We ran TPSS on MgSO4 (magnesium sulfate) in I-4, tetragonal and found that its electron effective mass is 0.61 m_0.
When NaW7 in P-4m2, tetragonal (-3% biaxial strain in the (110) plane) is calculated with PET-OMAD-S (machine-learned potential), the V/N is 15.5 Å³ per atom.
We ran PET-OMat-S (machine-learned potential) on LuInGa2O6 in P-3m1, trigonal (-2% biaxial strain in the (0001) plane) and found that its V/N is 11.9 Å³ per atom.
When ZrMoS4 in P-6m2, hexagonal is calculated with PBEsol (remark: doubtful), the density of states within about 0.2 eV of the Fermi energy is 0.168 states/eV per atom.
Experimentally, PbSb2O6 (P-31m) has a band gap of 3.54 eV (powder, UV-vis diffuse reflectance). We ran HSE06@PBE on PbSb2O6 (lead metaantimonate) in R-3m, rhombohedral and found that its calculated energy gap is 3.46 eV.
We ran PBEsol on a two-dimensional crystal of HfPtS2Te2 and found that its density of states within about 0.2 eV of the Fermi energy is 0.306 states/eV per atom.
We ran r²SCAN+D3(BJ) on PNbS4 in Cm, monoclinic and found that its mass density is 3.773 g/cm^3, its mean distance to the closest neighbouring atom is 2.290 Å, its a is 12.82 Å, its b is 3.218 Å, its unit-cell parameter c is 5.438 Å and its β (conventional cell) is 98.47 °.
We ran LDA on Bi in P4/nmm (remark: doubtful: it includes the strain energy of another functional's geometry) and found that its structural energy difference relative to the R-3m form is 23.19 meV per atom.
We ran HSE06@PBE on Ge2N2O in Cmc21, orthorhombic and found that its calculated energy gap is 3.83 eV.
When Ge3Si13 in Pm, monoclinic (+1.5% biaxial strain in the (001) plane, other dimensions held) is calculated with PBE (remark: doubtful), the electron effective mass is 0.28 m_0.
When AuGaO2 in P4mm, tetragonal is calculated with PBE+D3(BJ), the mass density is 9.373 g/cm^3, the mean distance to the closest neighbouring atom is 2.068 Å, the a is 3.776 Å, the unit-cell parameter c is 3.711 Å and the mean distance between the gallium site and the 4 closest atoms is 1.903 Å.
When C49 zirconium disilicide (+1% biaxial strain in the (001) plane, other dimensions held) is calculated with vdW-DF2, the density of states within about 0.2 eV of the Fermi energy is 0.298 states/eV per atom, the strain energy is 2.550 meV per atom and the average in-plane stress (tensile positive) is 2.166 GPa.
When Cu3ZnO4 in Pm-3m, cubic is calculated with SevenNet-l3i5 (machine-learned potential), the min. optical phonon freq. at Γ (imag. as negative) is 124.7 cm^-1.
When YNbO4 (yttrium niobate) in P21/c, monoclinic is calculated with SevenNet-l3i5 (machine-learned potential), the compression modulus is 166 GPa.
We ran PBE on Mo7Ag in C2/m, monoclinic (remark: doubtful: it includes the strain energy of another functional's geometry) and found that its formation energy is 0.26 eV/atom.
When Ga6AlP7 in R3m, rhombohedral (+1% uniaxial strain along [11-20]) is calculated with PBE, the V/N is 21.0 Å³ per atom.